Simulation summary

Compound	Space group	Case	Functional	Remark	Result	experiment
CoN	F-43m	no spin	r2SCAN meta-GGA	-	density ρ 6.47 g/cm³; crystal binding energy relative to isolated atoms 4.62 eV/atom; density of states at the Fermi level 0.704 per eV per atom	-
(10-11) hR24-WB3 surface	-	-	r2SCAN+rVV10	-	workfunction 6.06 eV	-
(221) B1 CdTe surface	-	-	r2SCAN+rVV10	perhaps lowered by a distortion	specific surface energy 0.49 J m-2	-
half-Heusler TiNiSn	-	-	r2SCAN meta-GGA	-	magnetic moment per atom 0.00 Bohr magnetons per atom	-
Ti6VIr5	Cmmm	-	r2SCAN meta-GGA	-	mean atomic volume 14.7 Å³ per atom	-
Ba5InIr4O18	P1	-	r2SCAN meta-GGA	-	bulk modulus K 48 GPa	-
Ba2Cu2S3	C2/m	-	DD-r2SCANH with spin-orbit coupling	-	difference between the lowest direct and fundamental band gaps (E_dir − Eg) in DD-r2SCANH 0.54 eV	-
Zr2CdN	P63/mmc	(0001) surface	r2SCAN meta-GGA	-	specific surface energy 1.53 J m-2	-
rutile GeO2	P42/mnm, No. 136	-	HSE06 hybrid DFT	-	theoretical minimum direct band gap 3.82 eV; theoretical Eg^SOC 3.82 eV; density ρ 6.25 g/cm³; decomposition energy (negative if stable) -457 meV atom⁻¹	band gap 4.6 eV (rutile), band gap 4.68 eV (rutile, 10 K, optical absorption), density 6.2777 g/cm³ (rutile, 298 K, X-ray density)
rhombohedral Zr3O	R32, No. 155	-	r2SCAN+rVV10	-	elongation of the Wulff polyhedron 1.05; equilibrium morphology flatness 1; mean surface energy of the equilibrium morphology 2.10 J m-2; formation energy ΔEf for a 5 nm crystallite -1.262 eV/atom; Wulff crystal sphericity 0.96	-
(112) orthorhombic Mg3Ni2Al9 surface	Immm, No. 71	nonmagnetic calculation	r2SCAN+rVV10	-	workfunction 4.01 eV	-
BiCu3Se4	I-42m	-	r2SCAN+rVV10	-	density ρ 6.45 g/cm³; decomposition energy (negative if stable) 50 meV atom⁻¹; crystal binding energy relative to isolated atoms 3.43 eV/atom; density of states at the Fermi level 0.55 per eV per atom	-
Ca4ZrN4	P-1	Sb on Ca's site	the study of a defect in HSE06 (with r2SCAN's lattice and size correction)	-	HSE06 ionization energy of the deepest defect level, measured from the nearer band edge 0.91 eV	-
Cu2GeTeS2	Imm2	-	HSE06 hybrid DFT	-	theoretical minimum direct band gap 1.22 eV; theoretical Eg^SOC 1.00 eV	-
monoclinic Cd3Zn2TeSe4	Cm, No. 8	-	r2SCAN+rVV10	-	mean atomic volume 27.0 Å³ per atom	-
(121) orthorhombic TiNi2Cu surface	Pmmn, No. 59	nonmagnetic calculation	r2SCAN meta-GGA	-	workfunction 4.49 eV	-